{"formula": "hafnium trialuminide (HfAl3)", "sg": "#69", "xc": "PBEsol", "V/N [Å³ per atom]": 16.9}
{"formula": "hexagonal vanadium disilicide", "xc": "PBEsol", "incompressibility [GPa]": 188, "measured": "bulk modulus = 167.2 GPa (single crystal, Hill average of measured single-crystal elastic constants)"}
{"formula": "VGeSi", "sg": "#129", "xc": "PET-OMat-S (machine-learned potential)", "V/N [Å³ per atom]": 13.9}
{"formula": "Ga2PBi", "sg": "I-42d", "xc": "PBEsol", "c44 [GPa]": 44.24, "ν (Hill average)": 0.257, "aggregate compressional wave velocity VP [km s⁻¹]": 4.085, "speed of sound (shear waves, polycrystal) [km s⁻¹]": 2.337, "elastic Debye temperature θD [K]": 264.2}
{"formula": "Ag2AlInTe4", "sg": "#82", "xc": "PBEsol", "incompressibility [GPa]": 47}
{"formula": "O3-sodium cobalt oxide", "sg": "#166", "case": "+1% biaxial strain in the (0001) plane, other dimensions held", "xc": "PBEsol", "average electron effective mass [m_e]": 1.13}
{"formula": "zinc-blende boron arsenide", "xc": "HSE06@PBE", "theoretical minimum vertical band gap [eV]": 4.105, "measured": "smallest direct gap = 4.12 eV (298 K, ellipsometry)"}
{"formula": "Rb2NaRhF6", "sg": "Fm-3m", "case": "on the lattice of K2NaRhF6", "xc": "PBEsol", "average electron effective mass [m_e]": 1.83}